When H4FeMnO4 [P2/m] is calculated with optB86b-vdW (remark: not the ground state; doubtful: it includes the strain energy of another functional's geometry), the formation energy per atom is -1.06 eV per atom. When barium copper lead oxide (BaCuPbO<sub>4</sub>) [I4mm] (under biaxial strain of +1.5% in the (100) plane) is calculated with GGA-PBEsol, the average DOS within approximately ±0.2 eV of the Fermi level is 0.397 states/eV per atom and the strain energy per atom is 2.670 meV atom⁻¹. When titanium orthosilicate [F-43m] (pressure: 6 GPa) is calculated with GGA-PBEsol, the lowest ω<sub>opt</sub>(Γ) (< 0 if imaginary) is -135.2 cm-1, the average high-frequency dielectric constant is 2.569, the zero-frequency electronic refractive index (directional average) is 1.603 and the signed birefringence (n<sub>ε</sub> − n<sub>ω</sub>) is 0.000. When Zn<sub>5</sub>S<sub>2</sub>Se<sub>3</sub> [I-4m2] (under biaxial strain of +0.5% in the (100) plane) is calculated with Stillinger-Weber (force field), the strain energy per atom is 0.417 meV atom⁻¹ and the half-trace of the in-plane stress tensor (compression negative) is 0.618 GPa. As measured, YbS (Fm-3m) has a volume of 22.87 Å³/atom (diffraction). We ran PET-OMat-S (machine-learned potential) on NaCl-type ytterbium monosulfide and found that its V/N is 19.7 Å^3/atom. When Zn2GaAl3O8 [Cm] (-4.5% biaxial strain in the (010) plane) is calculated with DFT-LDA, the longest Ga bond length in the first coordination shell is 1.926 Å and the out-of-plane strain ε<sub>⊥</sub> for the (010) orientation is 5.409 %. When ZrTe2 (P-3m1) is measured, the formation enthalpy is -294.1 kJ/mol (powder, 298.15 K, fluorine combustion calorimetry). We ran SevenNet-0 (machine-learned potential) on zirconium ditelluride [P-3m1] and found that its formation energy per atom is -0.91 eV per atom. When tantalum niobium carbide (TaNbC<sub>2</sub>) [C2/m] is calculated with r²SCAN, the calculated density is 11.04 g/cc, the mean nearest-neighbour (NN) spacing is 2.218 Å, the a is 10.50 Å, the cell length b is 3.168 Å, the c-axis lattice parameter is 8.937 Å and the β (conventional cell) is 115.2 °.